{"compound": "Ca3WO6", "space_group": "P21/c", "method": "hybrid DFT (HSE06)", "volume [Å³ per atom]": 12.9, "experiment": "volume = 12.91 Å³/atom (diffraction)"}
{"compound": "alpha-MoSi2", "space_group": "I4/mmm", "method": "vdW-DF2", "elastic constant C33 [GPa]": 402, "elastic constant C44 [GPa]": 159, "elastic constant C66 [GPa]": 156, "experiment": "C33 = 514.5 GPa, C44 = 207 GPa (C11b, single crystal, 0 K values), C66 = 200 GPa (C11b, single crystal, 0 K values)"}